Simulation summary

Q: What does PBEsol+D3(BJ) give for B$_4$AsN$_3$ (space group P$\bar{4}$3m)?
A: The mean atomic volume is 7.6 Å^3/atom.

Q: What does DFT (LDA) give for HfPd$_2$Te$_6$ (space group R$\bar{3}$) (remark: doubtful: the cell and its end members may not have kept one structure)?
A: The enthalpy of mixing ΔH$_{mix}$ from the P$\bar{3}$m1 end members PdTe$_2$ and HfTe$_2$ is 137.2 meV per atom.

Q: What does PET-OMat-S+D3(BJ) (machine-learned potential) give for YHgNS (space group R$\bar{3}$m) (remark: doubtful: the cell is unstable against strain in DFT)?
A: The VRH shear modulus G is 17.31 GPa, the E$_{VRH}$ is 46.24 GPa, the elastic tensor component C$_{11}$ is 88.57 GPa, the elastic tensor component C$_{12}$ is 26.01 GPa, the elastic tensor component C$_{13}$ is 29.52 GPa and the elastic tensor component C$_{33}$ is 75.66 GPa.

Q: What does DFT (LDA) give for AlB$_3$P$_2$Sb$_2$ (space group Cmm2) (remark: without LO-TO splitting)?
A: The maximum zone-center phonon frequency (no LO-TO splitting) is 634 cm^-1.

Task: estimate the DFT-PBEsol result for MgZrAuAg (space group F$\bar{4}$3m).
Answer: ρ(300 K) 25.0 μΩ·cm

Q: What does DFT-PBEsol give for MnFe$_2$ (space group Cmcm)?
A: The density of states N(E) averaged over approximately E$_F$ ± 0.2 eV is 1.160 states/eV per atom, the VRH shear modulus G is 196.2 GPa, the E$_{VRH}$ is 489.6 GPa, the Poisson's ratio (Hill) is 0.247, the longitudinal sound speed in the polycrystalline material is 7.944 km/s and the aggregate shear-wave velocity V$_S$ is 4.603 km/s.

Q: What does DFT-r2SCAN give for wurtzite CdO (space group P63mc) (+2% uniaxial strain along [1-100], other dimensions held) (remark: without LO-TO splitting)?
A: The maximum zone-center phonon frequency (no LO-TO splitting) is 424 cm^-1.
Measurements on unstrained CdO (rocksalt, Fm-3m) find a highest zone-centre phonon of 262 cm⁻¹ (infrared measurements).

Task: estimate the N12-SX result for K$_2$ScCl$_5$ (space group P4/mmm).
Answer: calculated electronic band gap 4.81 eV

Q: What does DFT-r2SCAN give for ordered ZnTe$_{0.5}$Se$_{0.5}$ (space group Cm) (+1.6% biaxial strain in the (001) plane)?
A: The mean atomic volume is 30.4 Å^3/atom.

Q: What does BEEF-vdW give for LuInV$_2$O$_8$ (space group I$\bar{4}$) (remark: doubtful)?
A: The average electron effective mass is 1.49 m_e.

Q: What does HSE06+BSE give for SrCa2F6 (space group P-31m) (+1.6% biaxial strain in the (0001) plane)?
A: The binding energy E$_b$ of the lowest-energy direct exciton is 1.581 eV, the spectral position of the lowest-energy bright exciton is 7.078 eV and the index of refraction at 589 nm (excitons included) is 1.490.

Task: estimate the SCAN result for Hf2GaN (space group R3m) (at 2.5 GPa).
Answer: mean atomic volume 14.9 Å^3/atom